DFT results

B4 zinc oxide, -1.5% biaxial strain in the (0001) plane by WC (remark: without LO-TO splitting) -> highest optical phonon frequency at Γ 563 1/cm; vs measured: unstrained ZnO (P63mc): highest zone-centre phonon = 551.7 cm⁻¹ (single crystal, 10 K, inelastic neutron scattering)
rhombohedral silicon carbide [R-3m], +1.6% uniaxial strain along [11-20] by MEAM (force field) (remark: without LO-TO splitting) -> highest optical phonon frequency at Γ 1496 1/cm; vs measured: unstrained SiC (3C (zinc blende), F-43m): highest zone-centre phonon = 797.5 cm⁻¹ (292 K, FTIR reflectance)
tetragonal LaLuAl$_2$O$_6$ [P4/mmm] by DFT (PBE) (remark: without LO-TO splitting) -> highest optical phonon frequency at Γ 818 1/cm
monoclinic ordered Ge$_{0.25}$Si$_{0.75}$O$_2$ [C2], at 4 GPa by DFT (PBEsol) (remark: without LO-TO splitting) -> highest optical phonon frequency at Γ 1118 1/cm